First-principles data

| Crystal | Space group | Case | Functional | Remark | Result | measured |
|---|---|---|---|---|---|---|
| Cu2Zn3Ga3 intermetallic | R32 | - | LDA | - | density of states within about 0.2 eV of the Fermi level 0.173 states/eV per atom | - |
| O3S | P2_1/c | +1% biaxial strain parallel to (001) | PET-OMat-S+D3(BJ) (machine-learned potential) | - | energy relative to the unstrained cell 0.422 meV/atom; mean in-plane stress, positive in tension 0.490 GPa | - |
| Ti5TaRu6 intermetallic | Cmmm | -1% biaxial strain parallel to (100) | PBEsol | - | density of states within about 0.4 eV of the Fermi level 0.473 states/eV per atom; energy relative to the unstrained cell 4.247 meV/atom; mean in-plane stress, positive in tension -4.451 GPa | - |
| B2 AlPd | Pm-3m | same cell size and shape as PdGa | PBEsol | - | density of states within about 0.2 eV of the Fermi level 0.322 states/eV per atom; mean Fermi velocity 9.712 10⁵ m/s; shear modulus (Hill average) 51.55 GPa; Young's modulus (Hill average) 139.3 GPa; elastic constant C11 190.3 GPa; elastic constant C12 139.3 GPa | - |
| cubic GeTe | Fm-3m | at 4 GPa | HSEsol | doubtful: the result may have an error that comes from the set-up or the analysis | computed band gap 0.18 eV | GeTe (amorphous) at ambient pressure: optical gap 0.7 eV (298 K, Tauc gap) |
| FeMn4In5 intermetallic | P4/mmm | - | SevenNet-l3i5 (machine-learned potential) | doubtful: it relaxed to a cell whose proportions differ from the given one's by over 8%; without LO-TO splitting | highest zone-center phonon frequency 198 cm-1 | - |
| Pb2AlNbO6 (lead aluminum niobium oxide) | Fm-3m | under uniaxial strain of +2.4% in the [110] direction | HSE06+BSE | - | refractive index at 589 nm with excitons 2.645 | - |
| AsAuC2Mn4 | P-6m2 | - | HSE06 | doubtful | bulk modulus 88 GPa | - |
| Ca2V3O8 (calcium vanadium oxide) | C2/m | - | PBEsol | - | density of states within about 0.4 eV of the Fermi level 0.397 states/eV per atom; spin polarisation near the Fermi level 47.76 %; largest spin moment on one atom 0.674 μB | - |
| ThSi2-type BaGe2 | I41/amd | - | MACE-MPA-0 (machine-learned potential) | - | formation energy -0.51 eV/atom | - |
| RaAgSF | P4/nmm | -1.5% uniaxial strain along [001] | PET-MAD-S 1.6 (machine-learned potential) | - | volume 23.0 Å³/atom | - |
| PdAu | Fd-3m | - | MACE-MPA-0 (machine-learned potential) | - | energy relative to the R-3m order -0.254 meV/atom | - |
| CCl6SeSr6 | P4/mmm | - | PBEsol+D3(BJ) | doubtful: it includes the strain energy of another functional's geometry | formation energy -1.90 eV/atom | - |
| C2KO2Rb | Cmcm | uniaxially strained by +3% along [010], zero transverse strain | PBEsol | - | energy relative to the unstrained cell 3.295 meV/atom; uniaxial stress, positive in tension 2.135 GPa | - |
| SnNb2O6 (tin niobium oxide) | C2/c | - | PBEsol | - | formation energy -2.46 eV/atom | - |
| Tl4IrS4 (thallium iridium sulfide) | C2/m | - | MACE-MPA-0 (machine-learned potential) | without LO-TO splitting | highest zone-center phonon frequency 300 cm-1 | - |
| MnAl intermetallic | Pm-3m | under uniaxial strain of +1.5% in the [111] direction | CHGNet 0.3.0 (machine-learned potential) | - | energy relative to the unstrained cell 0.927 meV/atom; uniaxial stress, positive in tension 1.578 GPa | - |
| C3HgMg2N6 | C2/m | - | GLLB-SC | - | computed band gap 2.75 eV | - |
| CsNiO2 (cesium nickel oxide) | Cmcm | magnetic moments reversed on every other (110) plane | r²SCAN | - | density 4.257 g/cm³; mean distance to the nearest neighbour 2.102 Å | - |
| Pb3Zn2Se2Te3 | R3m | - | PBEsol | - | volume 26.9 Å³/atom | - |
| TiWPd2Si2 (titanium tungsten palladium silicide) | P2_1/m | - | LAK | - | density of states within about 0.4 eV of the Fermi level 0.511 states/eV per atom | - |
| P | P4_2/mnm | - | rev-vdW-DF2 | - | volume 18.1 Å³/atom | P (Cmce): volume 19.03 Å³/atom (293 K, diffraction) |
| NaZnP (sodium zinc phosphide) | P-6m2 | - | optB88-vdW | - | lowest optical phonon at the zone centre (negative if imaginary) 106.0 cm⁻¹ | - |
| AlAsGa2N2 | C222_1 | - | PET-MAD-S 1.6 (machine-learned potential) | - | elastic Debye temperature 520.4 K | - |
| UFe2P2 (uranium iron phosphide) | P4/nmm | - | LDA+SOC | - | computed band gap 0.00 eV | - |
| Ca4As2ClI | R-3m | - | PBEsol | - | volume 27.8 Å³/atom | - |
| MnMoP2 (manganese molybdenum phosphide) | P6_3/mmc | - | HSE06 | doubtful | volume 15.7 Å³/atom | - |
| MnFe14Al | Cmmm | +1% uniaxial strain along [001] | PBEsol | - | longest distance from Al to its first shell of neighbours 2.786 Å; mean transverse strain -0.261 % | - |
| AsAu4K2P | C2 | C2 atomic arrangement | HSE06 | - | computed band gap 1.02 eV | - |
| B2S4Sr | Cccm | - | HSE06 | - | volume 19.6 Å³/atom | B2S4Sr (R-3): volume 21.93 Å³/atom (diffraction) |
| Cd4MnPd5 intermetallic | P4/mmm | magnetic moments reversed on every other (001) plane | r²SCAN | doubtful: it includes the strain energy of another functional's geometry | energy relative to the ferromagnetic start 32.42 meV per Mn atom | - |
| Fe3GaZn2 intermetallic | P4/mmm | - | LDA | doubtful: it relaxed to a cell whose proportions differ from the given one's by over 8%; without LO-TO splitting | highest zone-center phonon frequency 285 cm-1 | - |